With DFT-r2SCAN, we obtain for Mg6IrPd2 in P-3m1 a real part ε_1 of the complex permittivity for 633 nm light of -9.9 and an imaginary dielectric function ε_2(633 nm) of 16.
Calculations on Y4SbSe3 in Cmmm with r²SCAN+rVV10 yield a bulk resistivity times mean free path along the axis where the product is largest of 21.3 ×10⁻¹⁶ Ω m².
Calculations on pyrargyrite silver thioantimonite with r²SCAN+rVV10 yield a bulk modulus divided by modulus of rigidity of 5.36, a compressional wave velocity of 2.77 km s⁻¹, a S-wave velocity V_S of 1.07 km s⁻¹, an average speed of sound of 1.21 km s⁻¹, a Debye temperature θ_D of 129 K and an amorphous limit of the lattice thermal conductivity of 0.35 W/(m K).
With DFT-r2SCAN, we obtain for AuCu3-type HoGa3 a reflectance (λ = 450 nm) of 72 %, a reflectance (λ = 550 nm) of 71 %, a reflectance (λ = 633 nm) of 69 % and a reflectance (λ = 650 nm) of 69 %.
Calculations on Tl2NiTiO6 in C2/m with r²SCAN+U yield a mean Ni spin moment together with the spin it induces in its surroundings of 2 μ_B.
Calculations on Mg2GaVN4 in Pmn21 with DFT-r2SCAN yield an electron effective mass m_n* (density of states) of 8.7 m₀, an effective conduction band density of states (300 K) of 6.4e+20 per cm³, an energy offset of the second conduction band from the first of 0.00 eV, a hole effective mass of 1.7 m₀, a m*_DOS,h of 2.7 m₀ and an effective DOS N_v (T = 300 K) of 1.1e+20 per cm³.
With r²SCAN+U, we obtain for RbPb2UBr8 in P2/m an electron effective mass m_n* (density of states) of 1.1 m₀, an effective conduction band density of states (300 K) of 3e+19 per cm³, a CB1–CB2 separation within the CBM spin channel of 0.25 eV, an E_CBM(opposite spin) − E_CBM of 0.03 eV, a hole effective mass of 3.3 m₀ and a m*_DOS,h of 5.2 m₀.
With r²SCAN+rVV10, we obtain for SrCaCdAs2 in Cmc21 an average atomic basin volume of strontium from Bader analysis of 20.8 Å^3, an average atomic basin volume of calcium from Bader analysis of 14.1 Å^3, an average atomic basin volume of cadmium from Bader analysis of 22.4 Å^3 and an average atomic basin volume of arsenic from Bader analysis of 37.1 Å^3.
Calculations on 193Ir Mössbauer spectroscopy of Sr2ScIr4Ge3 in P-4m2 with DFT-r2SCAN yield a mean isomer shift δ with respect to metallic iridium of 0.39 mm/s.
Calculations on Zr7Te in Fm-3m with DFT-r2SCAN yield a CIELAB lightness L* of 79, a CIELAB a* of 1, a b* (CIELAB color) of -2 and a C* value in CIELAB color space of 2.
With r²SCAN+rVV10 shifted to the HSE06 gap, we obtain for CaBi2Te4 in R-3m a real part of the refractive index at 589 nm with the electric field perpendicular to c of 5.26 and a refractive index at 589 nm for light polarized along c of 4.66.
As measured, C4H5ClN2O4 (P21/c) has a volume of 10.63 Å³/atom (294 K, diffraction). Calculations on C4H5ClN2O4 in P21/c with r²SCAN+rVV10 yield a mean atomic volume of 9.8 Å³/atom.
With DFT-r2SCAN, we obtain for Ca4Hg3Sb in I4/mmm a bulk resistivity times mean free path along the axis where the product is largest of 30.9 ×10⁻¹⁶ Ω m².
With DFT-r2SCAN, we obtain for La3Ir2Pd2Sn4 in Immm a real part ε_1 of the complex permittivity for 633 nm light of 3.5 and an imaginary dielectric function ε_2(633 nm) of 15.
In the lab, Ga0.25Al0.75N (alloy, wurtzite, P63mc) shows a band gap of 5.25 eV (film, 300 K, deep-UV photoluminescence). With GW (G0W0 from r²SCAN), we obtain for ordered Ga0.25Al0.75N in Cm a theoretical band gap of 5.50 eV.
With r²SCAN+U, we obtain for ferrous fluoride (FeF2) in C2/m an electron effective mass m_n* (density of states) of 0.34 m₀, an effective conduction band density of states (300 K) of 5e+18 per cm³, a CB1–CB2 separation within the CBM spin channel of 0.67 eV, an E_CBM(opposite spin) − E_CBM of 0.20 eV, a hole effective mass of 41 m₀ and a m*_DOS,h of 28 m₀.
Calculations on Na2AsBr5 in C2 with r²SCAN+rVV10 yield a theoretical minimum direct band gap of 2.01 eV.
Experiment gives C3H5KN4O3S (P21/c) a volume of 11.60 Å³/atom (294 K, diffraction). With r²SCAN+rVV10, we obtain for C3H5KN4O3S in P21/c a mean atomic volume of 10.9 Å³/atom.
Calculations on Ca2Pt4Zn3In in P-4m2 with DFT-r2SCAN yield a magnitude of the In quadrupole coupling constant of 24.1 MHz and a maximum indium nuclear quadrupole resonance (NQR) frequency of 4.01 MHz.
Calculations on NbV3Mo4 in P4/mmm with DFT-r2SCAN yield an average interband dielectric loss factor ε″ over the 800–2500 nm band of 36.
With r²SCAN+rVV10, we obtain for Tl2HgSnI4 in C2/m a hole eff. mass (13° from c) of 0.45 m₀, a hole effective mass along b of 0.59 m₀ and a hole effective mass at 13° from the normal to the bc plane of 0.72 m₀.
With DFT-r2SCAN, we obtain for HfTa2B6 in P6/mmm an unscreened Drude plasma energy of 7.72 eV, a lowest principal unscreened plasma frequency of 7.59 eV, an energy of the lowest-lying plasmon of 23.86 eV, a −ε′/ε″ (633 nm) of 0.79, a percentage of solar radiation absorbed by an opaque slab of 29 % and a T_lum (film thickness 10 nm) of 32 %.
Calculations on Sc12Ni5Bi in Immm with DFT-r2SCAN yield a net magnetization of 0.08 μB per atom.
Calculations on Zr6NiPb2 in P-62m with DFT-r2SCAN yield an unscreened Drude plasma energy of 3.51 eV, a lowest principal unscreened plasma frequency of 2.05 eV, an energy of the lowest-lying plasmon of 15.87 eV, a percentage of solar radiation absorbed by an opaque slab of 46 %, a T_lum (film thickness 10 nm) of 29 % and a spectral width of the indefinite-permittivity range of 0.00 eV.
With DFT-r2SCAN, we obtain for AgCu2AlSe4 in I-42m a stiffness matrix element C11 of 74.7 GPa, a stiffness matrix element C12 of 68.4 GPa, a stiffness matrix element C13 of 61.1 GPa, a stiffness matrix element C33 of 74.9 GPa, a stiffness matrix element C44 of 16.7 GPa and a stiffness matrix element C66 of 25.4 GPa.
With DFT-r2SCAN, we obtain for Sc3HfFe8 in R3m a DOS at E_F with SOC of 0.29 per eV per atom and a cohesive energy with SOC of 4.77 eV atom⁻¹.
With DFT-r2SCAN, we obtain for Ca2Pd3SnGe4 in P-4m2 a heat of formation of -0.58 eV atom⁻¹.
Calculations on NiRh2Zn4 in I4/mmm with DFT-r2SCAN yield an imaginary part of the interband dielectric function at 3 eV of 7.9 and an imaginary part of the interband dielectric function at 5 eV of 8.2.
With r²SCAN shifted to the HSE06 gap, we obtain for NbVCo2Sn2 in Pm a refractive index along the b axis at 589 nm of 7.40, a refractive index at 589 nm in a direction 10° from the a axis of 7.65 and a refractive index at 30° from [001] at a wavelength of 589 nm of 7.97.
Calculations on Rb2Li2HfSe4 in C2/m with r²SCAN+rVV10 yield an energy above the convex hull of 0.0 meV per atom, a cohesion energy of 4.02 eV atom⁻¹, a volumetric mass density of 5.00 g/cc and an E_form (SOC) of -1.527 eV atom⁻¹.
With DFT-r2SCAN, we obtain for LiV3Co4Sb4 in I-42m a valence-band hole effective mass within the ab plane of 2.3 m₀ and a c-axis hole mass m_h,c of 1.6 m₀.
Calculations on CeAg2S3 in Cmmm with DFT-HSE06 yield a theoretical minimum direct band gap of 0.69 eV, a bandgap calculated with spin–orbit coupling (SOC) of 0.59 eV and a theoretical lowest direct energy gap with spin–orbit effects of 0.59 eV.